Computed values

Task: estimate the PBEsol+D3(BJ) result for zinc-blende ZnSe in F-43m, cubic.
Answer: mean atomic volume 21.6 Å^3/atom
Experimentally, it has a volume of 22.55 Å³/atom (diffraction).

Q: What does DFT-PBEsol give for Ta2CoAgCu4 in Pmm2 (1 + 1 superlattice)?
A: The mean atomic volume is 13.4 Å^3/atom.